Calculations on Sn2TiO4 (P42/mbc) with DSH yield a calculated largest eigenvalue gap in the neighborhood of the Fermi level of 2.369 eV and a calculated E_LUMO − E_HOMO of 2.369 eV. In the lab, it shows an optical gap of 1.5 eV (roughly, the onset of the photovoltage, at an unstated temperature, by surface photovoltage spectroscopy, on a powder).
Calculations on a (001)-oriented surface of LaSn (No. 63) (t_film = 11.0 Å) with HSE06 yield a calculated energy gap of 0.00 eV.
Calculations on a (100)-oriented surface of CdSn4Se5 (No. 139) (t_film = 8.4 Å) with HSE06 (remark: doubtful: this k-mesh is coarse for a metal) yield an IP of 5.12 eV.
Calculations on a Pt-on-Ni substitution in YNi4Zn8 (No. 12) (substitution level 1/8) with LDA (remark: doubtful: it includes the strain energy of another functional's geometry) yield a substitution energy E_sub of -0.66 eV.
Calculations on AgZn2AlSe4 (No. 121) with SevenNet-l3i5 (machine-learned potential) (remark: without LO-TO splitting) yield a highest optical phonon frequency at Γ of 339 cm⁻¹.
Calculations on a (100) surface slab of Fr2SnI4 (about 12 Å thick, orientation given in the ordered crystal's axes, with bromine in place of the outermost iodine) with PBEsol yield an average nearest-neighbor distance of 3.203 Å, a vertical height h between the lowest and highest atoms of 9.001 Å and a d_NN between a substituted site and the rest of the film of 2.763 Å.
Calculations on the (110) surface of RbAg3Te2 (C2/m) (4.3 Å film) with TM (remark: doubtful: it includes the strain energy of another functional's geometry) yield a surface energy per unit area of 0.49 J/m2.
Calculations on EuFeO3 (Pnma) with HISS (remark: not the ground state) yield a magnetization M of 2.20 μB per atom. Experimentally, it has a saturation moment per atom of 0.008 μB (orthoferrite, in a saturating field, weak ferromagnetic moment of canted antiferromagnet).
Calculations on a Si-on-P substitution in NaAg2PS4 (No. 121) (substitution level 1/4) with HSE06 (remark: doubtful: the run may have ended in a false, metastable or unconverged electronic or spin state) yield a substitution energy E_sub of -0.09 eV.
Calculations on a (11-20)-oriented surface of LiSrP (No. 194) (t_film = 8.7 Å) with r2SCAN yield an electron affinity (EA) of 2.03 eV.
Calculations on Pd3Ag2Hg2 (C2/c) with BEEF-vdW yield a calculated energy gap of 0.00 eV.
Calculations on a (101)-oriented surface of americium oxychloride (No. 129) (t_film = 6.8 Å) with HSE06 yield an IP of 4.53 eV.
Calculations on a (110)-oriented surface of lutetium pyrogermanate (No. 12) (t_film = 5.4 Å) with r2SCAN+D3(BJ) yield an electron affinity (EA) of 3.15 eV.
With r2SCAN0, we obtain for SrMgCuF8 (No. 8) a calculated energy gap of 2.44 eV.
With PBEsol, we obtain for a (111)-oriented surface of L12 Fe3Ni (t_film = 6.0 Å) a vacuum work function of 5.06 eV.
Calculations on ordered Hg0.25Zn0.75S (No. 38) with Stillinger-Weber (force field) yield a K_0 of 90 GPa.
With MACE-MPA-0 (machine-learned potential), we obtain for Y2Ni2AlGa3 (No. 8) a transverse wave speed c_T in a polycrystalline solid of 2.676 km s⁻¹ and an elastic-constant Debye temperature T_D of 341.4 K.
Calculations on a W-on-Ta substitution (next to 4 As and 2 P) in Ta3Nb3AsP5 (No. 1) (substitution level 1/12) with rev-vdW-DF2 (remark: doubtful: it includes the strain energy of another functional's geometry) yield a substitution energy E_sub of 1.07 eV.
With r2SCAN, we obtain for a neutral Nb-on-Ta antisite (site 2 of 4) in Ta5Nb2MoC8 (No. 12) (32-atom supercell, referenced to the pure elements) a defect formation enthalpy ΔH_f of 0.08 eV.
Calculations on a (001) surface slab of Ti4Nb2Mo (t_film ≈ 12 Å, surface ∥ parent {11-20}_hex, Ta replacing the outermost Nb) with HSE06 yield a vacuum work function of 4.00 eV.
Calculations on In4N2PSb (No. 8) with HSE06 yield a calculated energy gap of 0.00 eV.
Calculations on a (10-10)-oriented surface of CsSnBi (No. 186) (t_film = 4.0 Å) with PBEsol+D3(BJ) (remark: doubtful: it includes the strain energy of another functional's geometry) yield a surface energy per unit area of 0.46 J/m2.
With vdW-DF3-opt2, we obtain for LT-TiPtGe a mean atomic volume of 17.5 Å³ per atom.
Calculations on Ba substituting for Sr (20-fold site) in Sr3Pd7In2 (R-3m) (1 in 12) with r2SCAN yield a lattice parameter along the a axis of 5.759 Å, a lattice parameter c of 26.12 Å, an avg. dopant–NN distance (20 neighbors) of 3.538 Å and a ΔV/V (per-atom volumes) of 0.489 %.
With MS-PBEl, we obtain for ScAg5 (F-43m) (remark: doubtful: it includes the strain energy of another functional's geometry) an E_form of -0.11 eV atom⁻¹.
Calculations on a Ca-on-Y substitution in hexagonal Y3Ge5 (No. 190) (substitution level 1/12) with optB88-vdW yield a density of states within about 0.4 eV of the Fermi energy of 0.350 states/eV per atom.
With PBEsol, we obtain for Ti2Ge (P4/nmm) a density of states within about 0.2 eV of the Fermi energy of 0.873 states/eV per atom.
With HSE06, we obtain for a (10-10) film of CuSe2 (about 10 Å thick, with S for the outermost Se) a vacuum work function of 5.54 eV.
With r2SCAN, we obtain for a neutral S monovacancy (next to 1 Au and 2 Sc) in BaScAuS3 (No. 11) (48-atom supercell, referenced to the pure elements) a defect formation enthalpy ΔH_f of 1.40 eV.
With HSE06, we obtain for a (010)-oriented surface of cobalt sulfarsenide (No. 31) (t_film = 9.1 Å) a calculated energy gap of 0.00 eV. When bulk CoAsS (cobaltite, Pca21) is measured, the band gap is 0.6 eV (298 K).
With PET-OMAD-S (machine-learned potential), we obtain for HfTi2N2 (No. 71) a mean atomic volume of 12.0 Å³ per atom.
Calculations on the (11-20) surface of V3PO7 (R3m) (8.0 Å film) with r2SCAN yield a magnetization M of 0.55 μB per atom.